formula & space group & case & theory & calculated E$_g$ (direct) [eV] & experiment \\
\hline
C$_2$HfSi & P3m1 & (11$\bar{2}$0) surface, 10.0 Å thick film & HSE06@PBE & 2.072 & - \\
cubic diamond (carbon) & - & (110) surface, H-terminated 5.0 Å slab & DFT (PBE) & 2.333 & bulk C (diamond, Fd-3m): smallest direct gap = 7.0 eV (approximate, optical spectrum threshold) \\
Al$_5$GaN$_6$ (aluminum gallium nitride) & P31m & (10$\bar{1}$0) surface, 14.1 Å thick film & r2SCAN meta-GGA & 3.494 & - \\
MgPb$_4$SnS$_6$ (magnesium lead tin sulfide) & P2/m & (110) surface, 7.2 Å thick film & HSE06 hybrid DFT & 2.137 & - \\
gallium(II) sulfide (GaS) & R$\bar{3}$m & isolated sheet, 1-layer-thick film & HSE06@PBE & 3.542 & GaS (3-layer polytype, R-3m): band gap = 2.55 eV (film, room-temperature photoluminescence) \\
ordered CuIn$_{0.5}$Al$_{0.5}$O$_2$ & P$\bar{3}$m1 & - & HSEsol & 3.280 & - \\
wurtzite indium(III) nitride & - & - & HSE06 hybrid DFT & 0.728 & band gap = 0.69 eV \\
scandium mononitride (ScN) & - & thin film exposing the (001) face, thickness ≈ 14 Å & HSE03 & 0.771 & - \\
HfO2 & P42/nmc & - & SCAN & 5.102 & HfO2 (phase not stated): smallest direct gap = 5.9 eV \\
ordered In$_{0.8}$Al$_{0.2}$As & Cm & (010) surface, 4.3 Å thick film & DFT (PBE) & 1.646 & - \\
Li$_3$PS$_2$Se$_2$ & P$\bar{4}$2$_1$m & (100) surface, 12.3 Å thick film & DFT (PBE) & 1.947 & - \\
MgZn$_2$Te$_3$ (magnesium zinc telluride) & P3m1 & - & DFT (PBEsol) & 1.304 & - \\